First-principles data

We ran DFT (LDA) on Fe3N4 in Fd-3m and found that its density of states within about 0.4 eV of the Fermi energy is 0.707 states/eV per atom, its near-EF spin polarization is -26.91 % and its maximum local spin moment is 1.565 μB.
We ran DFT (LDA) on Co6ZnGeC2 in P4/mmm and found that its cell volume per atom is 9.7 Å³ per atom.
We ran SevenNet-0 (machine-learned potential) on a freestanding sheet of CaBr2 and found that its mean 2D Young's modulus is 17.17 N/m.
When Al3NPAs in P3m1 (biaxially strained by -2.4% in the (0001) plane, cell otherwise fixed) is calculated with DFT (PBE), the calculated band-gap energy is 0.00 eV.
We ran DFT (PBEsol) on rocksalt SrTe (-1.5% (001) biaxial strain) and found that its directional harmonic mean hole mass ⟨1/mh*⟩⁻¹ is 0.318 m₀, its strain energy per atom is 5.224 meV atom⁻¹ and its ⟨σ∥⟩ (tension positive) is -1.562 GPa.
When FeCoSi4 in Imma is calculated with revPBE (remark: doubtful: it includes the strain energy of another functional's geometry), the energy relative to the R-3m ordering is 1.939 meV atom⁻¹.
When Pb2HfTiO6 in I4mm is calculated with DFT (PBE), the ρ is 8.824 g cm⁻³, the mean nearest-neighbour (NN) spacing is 2.057 Å, the lattice parameter a is 5.697 Å, the lattice parameter c is 8.543 Å and the average distance from the Hf site to its 5 nearest neighbors is 2.060 Å.
When HfNb5N6 in P-6m2 is calculated with vdW-DF2, the formation energy from the elements is -1.33 eV per atom.
We ran DFT (PBEsol) on In4AlP5 in Imm2 and found that its cell volume per atom is 24.6 Å³ per atom.
We ran DFT (PBEsol) on ScTaInAs in Pmmn and found that its formation energy from the elements is -0.29 eV per atom.
When HfGeO4 in I-4m2 is calculated with DFT (LDA) (remark: doubtful), the directional harmonic mean hole mass ⟨1/mh*⟩⁻¹ is 3.924 m₀.
When PtAuNi2Si2 in P3m1 (-0.5% biaxial strain in the (0001) plane) is calculated with DFT (PBE), the density of states within about 0.2 eV of the Fermi energy is 0.365 states/eV per atom.
We ran PET-OMAD-S (machine-learned potential) on Re in Fm-3m and found that its cell volume per atom is 14.6 Å³ per atom. When Re (P63/mmc) is measured, the volume is 14.71 Å³/atom (diffraction).
When NbWCN in Pmm2 (+2.25% shear strain between [010] and [001]) is calculated with DFT (r2SCAN), the calculated band-gap energy is 0.00 eV.
When BAlN2 in P-4m2 (-0.5% (001) biaxial strain) is calculated with DFT (PBEsol), the strain component in the direction normal to (001) is 0.334 %.
We ran DFT (PBEsol) on Sr2GeMnO6 in P-3m1 (at 3 gigapascals) (remark: not the ground state) and found that its cell volume per atom is 12.0 Å³ per atom.